Crystal & Space group & System & experiment & Functional & Remark & Result \\
\hline
ordered Mo₀.₅W₀.₅S₂ & P-6m2 & - & Mo0.5W0.5S2 (alloy, 2H, P63/mmc): smallest direct gap 1.94 eV (80 K, reflectance spectroscopy) & PBE0@PBE & - & calculated smallest direct gap 2.751 eV \\
Al5InSb6 & P31m & +2% biaxial strain in the (0001) plane, other dimensions held & - & LDA & doubtful & mean electronic relative permittivity 12.77; long-wavelength refractive index (mean over directions) 3.574 \\
Al₂NP & P3m1 & - & - & PET-MAD-S 1.6 (machine-learned potential) & - & shear modulus (Hill average) 67.25 GPa; Young's modulus (Hill average) 170.6 GPa; elastic constant C11 201.2 GPa; elastic constant C12 71.01 GPa; elastic constant C13 73.93 GPa; elastic constant C33 272.6 GPa \\
WMoN2 & Pmm2 & +0.75% uniaxial strain along [010] & - & r²SCAN & - & density of states within about 0.2 eV of the Fermi level 0.507 states/eV per atom; mean Fermi velocity 5.476 10⁵ m/s; energy relative to the unstrained cell 1.081 meV/atom; uniaxial stress, positive in tension 4.511 GPa \\